CrFe3N4 (Pc) / MACE-MPA-0 (machine-learned potential) / ΔE_f -0.2 eV/atom
Mg2Y6N (Fm-3m), -2.4% biaxial strain in the (001) plane, other dimensions held / r2SCAN+SOC / theoretical bandgap 0.0 eV
C16H10ZnN4O2 (P-1) / rSCAN / theoretical E_g (direct) 2.743 eV
In2GaN3 (P-4m2) / vdW-DF3-opt2 / volume per atom 14 Å^3/atom
ordered PdGe0.5Si0.5 (Pmma) / GGA-PBEsol / ΔE_f -0.5 eV/atom
BeHgZn2Se4 (R3m), +3% uniaxial strain along [0001] / HSE06 hybrid DFT / theoretical bandgap 1.1 eV
HfZr4Se5Te5 (P3m1) / DFT-LDA / average DOS within approximately ±0.4 eV of the Fermi level 0.293 states/eV per atom
C10H10O4Te2 (P-1) / GGA-PBEsol (remark: doubtful: it includes the strain energy of another functional's geometry) / ΔE_f -0.3 eV/atom
C18H12N2Se2 (P-1) / DFT-LDA (remark: doubtful: it includes the strain energy of another functional's geometry) / ΔE_f 0.0 eV/atom
Cu10AlIn (P-62m), +2% biaxial strain in the (0001) plane / DFT-LDA / average DOS within approximately ±0.4 eV of the Fermi level 0.297 states/eV per atom
In3Al3P2As4 (P3m1) / optB88-vdW / theoretical E_g (direct) 0.299 eV
In5AlB2N8 (P3m1), P = 3 GPa / r2SCANh / theoretical bandgap 0.8 eV
GeBi2Se4 (I-4m2) / SevenNet-l3i5 (machine-learned potential) / volume per atom 28 Å^3/atom
CO2-III, uniaxially strained by -2.4% along [100] / r2SCAN+D3(BJ) / electron effective mass m* 0.71 m₀
RuAg6Pd2 (Immm) / GGA-PBEsol (remark: doubtful) / ΔE_f 0.2 eV/atom
La3Mn2N3P2 (I4/mmm) / r2SCAN meta-GGA / theoretical bandgap 0.0 eV
Sn6SSeTe4 (P-3m1) / revTPSS / ΔE_f -0.4 eV/atom
CoPt2Zn (P4mm) / GGA-PBEsol / theoretical bandgap 0.0 eV
KSeO4 (P-1), uniaxially strained by +2.25% along [100] / PET-MAD-S 1.6 (machine-learned potential) / volume per atom 17 Å^3/atom
Zr4Ta2SiC4 (C2/m), P = 4 GPa / r2SCAN meta-GGA / volume per atom 14 Å^3/atom
C4Cl3CoO4Ge (R3) / r2SCAN+rVV10 / electron effective mass m* 2.43 m₀
AsSO (I4/mmm) / SevenNet-0 (machine-learned potential) / lowest optical-branch frequency at the BZ center (negative for an imaginary mode) -219.7 1/cm
TaNbMn2Ni4 (P4/mmm) / r2SCAN meta-GGA / unit-cell edge length a 3.685 Å / c-axis length 7.496 Å / density ρ 10.09 g cm⁻³ / average distance from each atom to its closest neighbor 2.606 Å / shortest Ni–X distance (X in the first shell) 2.606 Å / longest center-to-vertex distance in the Ni coordination polyhedron 2.637 Å
Zr2OsCo (R-3m), (110) plane strained biaxially by +3% / GGA-PBEsol (remark: not the ground state) / volume per atom 17 Å^3/atom
Li2MgCl4 (Cmmm), in the unit cell of Li2MgBr4 / rSCAN / hole conductivity effective mass (directional harmonic mean) 2.897 m₀
KAlSnPbO6 (R3) / DFT-LDA (remark: doubtful) / hole conductivity effective mass (directional harmonic mean) 3.335 m₀
BiTiF6 (R-3), +1.5% uniaxial strain along [0001] / r2SCAN meta-GGA / volume per atom 15 Å^3/atom
ordered In1.5Al0.5O3 (R3), P = 9 GPa / B3LYP / theoretical E_g (direct) 4.146 eV
SrCuSeF (P4/nmm), in the unit cell of SrCuSF / r2SCAN+D3(BJ) (remark: doubtful) / hole conductivity effective mass (directional harmonic mean) 0.714 m₀
Ca5Al4Sn (P4/mmm) / HSE06 hybrid DFT / volume per atom 26 Å^3/atom
HfSn2SiO8 (Pmmm) / SevenNet-0 (machine-learned potential) (remark: doubtful: a label or description may not fit the structure that was computed) / energy per atom referenced to the Immm atomic arrangement 67.15 meV per atom
ZnTe (P6422), P = 2 GPa / TASK / theoretical bandgap 1.6 eV [experiment: ZnTe (F-43m) at ambient pressure: band gap = 2.26 eV]